Computed values

## VRh [No. 10], biaxially strained by +1% in the (001) plane
PET-OMat-S (machine-learned potential) results
average volume per atom: 13.8 Å³ per atom
observed: unstrained VRh (P4/mmm): volume 13.58 Å³/atom (diffraction)

## lithium tetraselenophosphate [No. 215]
HSE06 results
average volume per atom: 31.1 Å³ per atom

## In2Si2S3O3 [No. 1], -1% strain applied along the [001] axis
PBEsol results
average volume per atom: 17.0 Å³ per atom

## Fr2KI3 [P-3m1]
PET-MAD-S 1.6 (machine-learned potential) results
average volume per atom: 56.0 Å³ per atom

## roquesite (copper indium sulfide), biaxially strained by +1% in the (001) plane
N12-SX results
average volume per atom: 21.5 Å³ per atom
observed: unstrained CuInS2 (I-42d): volume 21.22 Å³/atom (diffraction)

## Hg2Mg3S2Te3 [No. 44]
BEEF-vdW results
average volume per atom: 31.1 Å³ per atom

## TiPtSi [No. 216]
r²SCAN results
average volume per atom: 16.9 Å³ per atom

## ScInSe2 [R-3m]
HSE06 results
average volume per atom: 25.6 Å³ per atom